First-principles data

1. CoO2 (I-42d): r2SCAN+U average volume per atom 19.1 Å³/atom [expt.: CoO2 (Cm): volume 10.12 Å³/atom (diffraction)]
2. K2LiP (No. 194): LAK average volume per atom 27.0 Å³/atom
3. NaFeAs2O7 (No. 5): r2SCAN+U average volume per atom 12.3 Å³/atom
4. YMnCo4 (No. 186): r²SCAN average volume per atom 14.0 Å³/atom
5. CsKAu2S4 (No. 83): r²SCAN average volume per atom 27.2 Å³/atom
6. Na5NiS4 (No. 121): BEEF-vdW average volume per atom 23.8 Å³/atom
7. LiPd4Zn3 (No. 123), spin-restricted: r²SCAN average volume per atom 13.7 Å³/atom
8. Li2Ni3VO8 (No. 160): r²SCAN average volume per atom 9.5 Å³/atom
9. HgCdSe2 (P3221): r2SCAN+rVV10 average volume per atom 25.6 Å³/atom
10. La8Y4Pd2In3 (No. 139): r²SCAN average volume per atom 30.9 Å³/atom
11. C15 HoIr2: PBE average volume per atom 18.0 Å³/atom [expt.: volume 17.60 Å³/atom (diffraction)]
12. ScPtGe (F-43m): r²SCAN average volume per atom 19.4 Å³/atom
13. RbLa2FeTe5 (No. 140): PBE average volume per atom 34.0 Å³/atom
14. Pd5Cu10Sn3 (No. 99): r²SCAN average volume per atom 14.2 Å³/atom
15. rubidium hexafluorobismuthate (No. 194): r²SCAN average volume per atom 27.5 Å³/atom [expt.: RbBiF6 (R-3): volume 16.93 Å³/atom (diffraction)]
16. RbTlBi2O4 (C2): HSE06 average volume per atom 23.3 Å³/atom